Q: What does DFT-PBEsol give for RbSrCaO6I in R3 (remark: without LO-TO splitting)?
A: The highest Γ-point phonon frequency is 703 1/cm.

Task: estimate the DFT-r2SCAN result for Ni₅Ir in Cmmm (-0.75% biaxial strain in the (010) plane).
Answer: largest Ni–ligand distance in the first coordination shell 2.551 Å and out-of-plane strain normal to (010) 0.883 %

Q: What does DFT-r2SCAN give for Ga₃La₂Sr in P4/mmm (remark: without LO-TO splitting)?
A: The highest Γ-point phonon frequency is 134 1/cm.

Q: What does DFT-HSE06 give for AlGaInN₃ in Cm (+1.6% biaxial strain in the (010) plane, other dimensions held)?
A: The calculated direct band gap is 2.178 eV.

Task: estimate the PET-OMAD-S (machine-learned potential) result for Mg2AgAlTe4 in I-42m.
Answer: ΔH_f -0.55 eV atom⁻¹

Q: What does SevenNet-l3i5 (machine-learned potential) give for AlAgRb₂I₆ in Fm-3m (remark: without LO-TO splitting)?
A: The highest Γ-point phonon frequency is 171 1/cm.

Q: What does DFT-r2SCAN give for Zn₂Si₂PAs₃ in C2?
A: The atomic volume is 20.8 Å³/atom.

Q: What does DFT-HSE06 give for ordered Hf₀.₅Ti₀.₅Au in P4mm?
A: The electronic DOS in a window of about ±0.2 eV centered on the Fermi energy is 0.405 states/eV per atom and the ⟨v_F⟩ is 5.467 10⁵ m/s.

Task: estimate the DFT-HSE06 result for TaZrSi₂O₇ in C2 (remark: doubtful: a missing or small moment may come from starting with too little spin, or none).
Answer: calculated band gap 0.00 eV

Experimentally, unstrained PtCuF6 (P-1) has a volume of 12.28 Å³/atom (diffraction).
Task: estimate the DFT-PBEsol result for PtCuF₆ in R-3 (-2% uniaxial strain along [0001]).
Answer: atomic volume 12.3 Å³/atom

Q: What does SevenNet-l3i5 (machine-learned potential) give for NiPt₂Mo in P4/mmm (remark: without LO-TO splitting)?
A: The highest Γ-point phonon frequency is 227 1/cm.

Task: estimate the DFT-HSE06 result for Hf3Zn in P4/mmm.
Answer: electronic DOS in a window of about ±0.2 eV centered on the Fermi energy 0.677 states/eV per atom, ⟨v_F⟩ 3.805 10⁵ m/s, polycrystalline shear modulus in the Voigt-Reuss-Hill approximation 62.73 GPa, VRH Young's modulus 158.6 GPa, C11 193.9 GPa and C12 53.48 GPa

Task: estimate the DFT-PBEsol result for AlBN₂ in R3m (+1.5% uniaxial strain along [0001]) (remark: without LO-TO splitting).
Answer: highest Γ-point phonon frequency 1126 1/cm

Q: What does PET-OMat-S (machine-learned potential) give for ordered Mg₀.₇₅Hg₀.₂₅Te in P-43m (at 8 GPa)?
A: The atomic volume is 29.8 Å³/atom.

Q: What does DFT-r2SCAN give for BeHg4S4Se in R3m?
A: The atomic volume is 24.2 Å³/atom.

Q: What does DFT-PBEsol give for WMoIrCo in Pmmm?
A: The polycrystalline shear wave velocity is 3.219 km s⁻¹ and the Debye characteristic temperature from elastic data is 446.4 K.

Q: What does rev-vdW-DF2 give for CdCu₂GeTe₂Se₂ in Fmm2?
A: The electronic DOS in a window of about ±0.4 eV centered on the Fermi energy is 0.217 states/eV per atom.

Task: estimate the optB86b-vdW+SOC result for CuC₂N₂O₂ in P-1 (remark: not the ground state).
Answer: largest single-site spin moment (m_max) 0.049 μ_B

Task: estimate the DFT-r2SCAN result for ScTe in P6₃/mmc (at 1.5 GPa).
Answer: volume change -2.098 %

Q: What does DD-RSH-CAM give for Cd₂Pb₂SSe₃ in Pm (+2.4% shear strain between [001] and [010])?
A: The calculated direct band gap is 1.069 eV.

Q: What does MACE-MPA-0 (machine-learned potential) give for HgSnS₂ in P3m1 (remark: doubtful: it relaxed to a cell whose proportions differ from the given one's by over 8%)?
A: The ΔH_f is -0.27 eV atom⁻¹.

Task: estimate the PET-OMat-S (machine-learned potential) result for AlInTiHf in P4mm.
Answer: lowest Γ-point phonon frequency excluding acoustic modes (imaginary reported as negative) 86.20 1/cm

Q: What does HSE12s give for AgCu2GaS4 in I-42m?
A: The calculated band gap is 0.00 eV.

Q: What does DFT-PBEsol give for Zn₂CuRu in Fm-3m (remark: without LO-TO splitting)?
A: The highest Γ-point phonon frequency is 232 1/cm.